Q: What does DFT (PBEsol) give for HgZnSeTe [#156]?
A: The formation energy is -0.3 eV per atom.

Task: estimate the DFT (PBEsol) result for the (111) face of fcc ruthenium (11.0 Å film) (remark: doubtful: it includes the strain energy of another functional's geometry).
Answer: surface energy 2.8 J/m²

Task: estimate the DFT (PBEsol) result for tetrataenite (NiFe).
Answer: lattice constant a 2.473 Å, lattice constant c 3.523 Å, density 8.824 g/cm³, mean distance to the nearest neighbour 2.473 Å and shortest distance between two atoms 2.473 Å
Experimentally, it has a = 2.533, c = 3.582 Å (tetrataenite, X-ray diffraction). Experimentally, NiFe (tetrataenite, P4/mmm) has a density of 8.28 g/cm³.

Task: estimate the PBE+D3(BJ) result for In$_3$AlGa$_2$N$_6$ [#8].
Answer: volume 14 Å³ per atom

Q: What does r2SCAN meta-GGA give for CuCrS$_2$ (copper chromium disulfide) [#160]?
A: The calculated widest gap near the Fermi level is 0.515 eV and the calculated gap between filled and empty levels is 0.515 eV.
Measurements on CuCrS2 (R3m) find a band gap of 0.83 eV (nanostructure, UV-vis-NIR absorption).

Q: What does DFT-LDA give for B$_2$Al$_2$AsPSb$_2$ [#160] (remark: doubtful: it includes the strain energy of another functional's geometry)?
A: The formation energy is 0.0 eV per atom.

Task: estimate the DFT (PBE) result for the (100) face of WGeSi [#107] (8.1 Å film).
Answer: density of states within about 0.2 eV of the Fermi level 0.546 states/eV per atom

Task: estimate the rev-vdW-DF2 result for a neutral sulfur vacancy in ordered PbS$_{0.5}$Se$_{0.5}$ [#129] (32-atom cell).
Answer: mean outward shift of the defect site's first shell of neighbours -0.072 Å and largest shift of a host atom 0.364 Å